compound  symmetry  case  functional  remark  result  experiment
copper indium selenide (CuIn2Se4)  Fd-3m  -  r²SCAN+rVV10  -  heat of formation -0.50 eV/atom  -
BaAg2SiS4  I222  -  an optimally tuned hybrid (PBE-based)  -  optimally tuned short-range exact-exchange fraction 29.8 %; spatial spread of the Wannier orbital on which the hybrid functional is tuned 2.42 Å²  -
Ba2MnB6O12  R-3  (01-15) surface  r2SCAN  -  H adsorption energy at an anion site 1.76 eV  -
bismuth indium telluride (BiInTe)  Pnma  -  HSE06 with spin-orbit coupling  -  difference between the direct and fundamental band gaps (HSE06+SOC) 0.02 eV; HSE06 band gap reduction due to spin-orbit coupling 0.56 eV  -
Y2Ru2O7 pyrochlore  -  interstitial Cu  r2SCAN  -  relaxation volume Ω_rel of an interstitial copper atom 9.4 Å³; change in total magnetization of the cell upon insertion of one Cu atom 0.09 μB  -
Ca2ZrO4  Pbam  interstitial Cu  r²SCAN, against HSE06's band edges  -  depth of the donor charge transition level from the CBM 1.05 eV; ionisation energy of the defect's deepest level with respect to the closer band edge 1.65 eV; acceptor level above the VBM 4.42 eV  -
MgTi intermetallic  Cmme  -  r²SCAN, for its lowest face  -  specific surface energy 1.06 J m⁻²; work function Φ 4.13 eV  -
Pt5Al3  Pbam  -  RPBE  +1.07 eV on another face  energy of adsorption of H minus that of CO using the Hammer–Hansen–Nørskov revised PBE (RPBE) functional 0.84 eV  -
cadmium zinc oxide (Cd4ZnO5)  Cmc21  -  HSE06  -  V/N 15.3 A^3/atom  -
lead tin telluride (Pb3SnTe4)  Pm-3m  -  HSE06  without spin-orbit coupling  calculated electronic band gap 0.36 eV  -
NbRuB  Pmma  -  r²SCAN+rVV10  -  bulk modulus B 294 GPa  -
LaCuTeS  P21/c  -  r²SCAN+rVV10  -  V/N 23.4 A^3/atom  volume = 23.46 Å³/atom (153 K, diffraction)
Lu3NiRh2 intermetallic  P4/mmm  -  r2SCAN  -  V/N 18.2 A^3/atom  -
mercury cadmium selenide (Hg4CdSe5)  I-4  (120) surface plane  r2SCAN  -  surface energy γ 0.23 J m⁻²  -
orthorhombic BeSiN2  Pna21  -  r2SCAN  -  mass density 3.24 g/cm3; energy above the convex hull of competing phases -143 meV atom⁻¹; E_coh 5.91 eV/atom  density = 3.24 g/cm³ (298 K, X-ray)
Mn4OF6  P42/nmc  -  r²SCAN+U  -  V/N 12.0 A^3/atom  -